NaAu$_3$ZrSe$_2$S$_2$ in Cmm2, orthorhombic by DFT (PBEsol) (remark: doubtful: two programs disagree under PBEsol) => V/N 24.8 A^3/atom
Ag$_2$Te$_2$Se in C2/m, monoclinic, (001) biaxial strain, ε = -3% by DFT (PBEsol) (remark: doubtful) => strain energy per atom 6.078 meV atom⁻¹
ScIn3S6 in R-3, -0.5% biaxial strain in the (10-10) plane by DFT (PBEsol) (remark: doubtful) => hole effective mass (harmonic mean over directions) 0.859 m0
ZrIrCo4 in F-43m, +1% uniaxial strain along [001] by HSE06 hybrid DFT => theoretical bandgap energy 0.00 eV
Co$_2$Al$_2$Cu$_3$ in I4mm, tetragonal by HSE06 hybrid DFT (remark: doubtful: it includes the strain energy of another functional's geometry) => formation energy -0.21 eV/atom
Mg$_2$GeO$_4$ in I$\bar{4}$2d, tetragonal, (001) biaxial strain, ε = -3% by r2SCAN meta-GGA => strain energy per atom 8.278 meV atom⁻¹, avg. in-plane stress (+ = tension) -3.177 GPa
Pb$_7$SnS$_6$Se$_2$ in P2/m, monoclinic, (100) biaxial strain, ε = +1.5% by HSE06 hybrid DFT => distance from lead to the furthest atom in its first coordination sphere 3.071 Å, strain along the (100) plane normal -1.013 %
Co$_4$Cu$_3$Ni in Immm, orthorhombic by DFT (PBEsol) => magnetic moment 0.86 μB/atom
MnPb$_4$S$_2$Te$_3$ in I4mm, tetragonal by HSE06 hybrid DFT => theoretical bandgap energy 0.77 eV
Zr$_2$CrAu in P4/mmm, tetragonal by DFT (PBEsol) => B$_0$ 150 GPa
Fe$_4$NiGa$_5$ in P4/mmm, tetragonal by DFT (PBEsol) => density ρ 8.848 g/cc, avg. NN distance r$_{NN}$ 2.478 Å, lattice parameter a 2.884 Å, cell parameter along the c axis 14.23 Å, average distance from the Ni site to its 8 nearest neighbors 2.502 Å
Ta3VCo2 in Fmm2, +1.5% uniaxial strain along [001], other dimensions held by DFT (PBEsol) => density of states within about 0.2 eV of the Fermi energy 0.935 states/eV per atom, strain energy per atom 3.493 meV atom⁻¹, uniaxial stress (+ tensile, − compressive) 4.999 GPa
UPt$_2$Sn in P6$_3$/mmc, hexagonal, (0001) biaxial strain, ε = +1.6% by DFT (PBEsol) => strain along the (0001) plane normal -2.387 %
CaRhFeP$_2$ in I$\bar{4}$m2, tetragonal by vdW-DF2 (remark: doubtful: it relaxed to a cell whose proportions differ from the given one's by over 8%) => formation energy -0.74 eV/atom
Ca$_4$AgSnN$_2$ in Amm2, orthorhombic, +2.4% strain applied along the [001] axis by LAK => theoretical bandgap energy 0.00 eV
Ta$_8$Co in I4/mmm, tetragonal by EAM (force field) (remark: without LO-TO splitting) => maximum zone-center phonon frequency (no LO-TO splitting) 165 cm-1
TiVN2 in R-3m by DFT-LDA => density of states within about 0.2 eV of the Fermi energy 0.550 states/eV per atom, average v$_F$ 4.672 10⁵ m/s
Ni$_3$CoInBi in P$\bar{6}$m2, hexagonal by PET-OMat-S (machine-learned potential) (remark: without LO-TO splitting) => maximum zone-center phonon frequency (no LO-TO splitting) 227 cm-1
Mn2Co3Pt4Ni3 in P2/m, +3% biaxial strain in the (001) plane by DFT (PBEsol) => distance from nickel to the furthest atom in its first coordination sphere 2.793 Å, strain along the (001) plane normal -4.132 %
ordered In$_{0.25}$Al$_{0.75}$P in Amm2, orthorhombic, (100) biaxial strain, ε = +1% by OFR2 => strain energy per atom 2.051 meV atom⁻¹, avg. in-plane stress (+ = tension) 1.611 GPa
MnPd2In in Fm-3m, +2% biaxial strain in the (001) plane by SevenNet-l3i5 (machine-learned potential) => strain energy per atom -0.795 meV atom⁻¹, avg. in-plane stress (+ = tension) -0.259 GPa
CrFe$_5$Al$_2$ in I4/mmm, tetragonal, +2.4% strain applied along the [001] axis by WC => density of states within about 0.2 eV of the Fermi energy 0.920 states/eV per atom, spin polarization near E$_F$ 35.67 %, largest single-site spin moment (m$_{max}$) 2.172 μB
RhAgCu$_6$ in Pmm2, orthorhombic by DFT (PBEsol) => V/N 12.4 A^3/atom
AsS in P$\bar{3}$m1, trigonal by rVV10 => V/N 21.7 A^3/atom [experiment: AsS (P21/c): volume = 24.95 Å³/atom (293 K, diffraction)]
TaRh$_2$Al in P4/mmm, tetragonal by BEEF-vdW => V/N 14.8 A^3/atom
Ca$_2$TeCl$_2$ in P$\bar{3}$m1, trigonal by r2SCAN+rVV10 => average electron effective mass 0.54 m0
CoReAs$_2$ in P6$_3$/mmc, hexagonal by r2SCAN-L => density of states within about 0.2 eV of the Fermi energy 0.677 states/eV per atom
Si2C3 in C2/m by MS0 => average electron effective mass 0.60 m0
Pb$_4$Sb$_6$S$_{13}$ in P1, triclinic, under 0.5 GPa by r2SCAN+rVV10 => average electron effective mass 0.35 m0
Hf$_5$Pb in Cmmm, orthorhombic by DFT (PBEsol) => density of states within about 0.2 eV of the Fermi energy 0.906 states/eV per atom
V$_6$CrOsRu$_4$ in Immm, orthorhombic by DFT (PBEsol) => V/N 12.9 A^3/atom
La2GeBr2 in P-3m1 by MVS => average electron effective mass 0.41 m0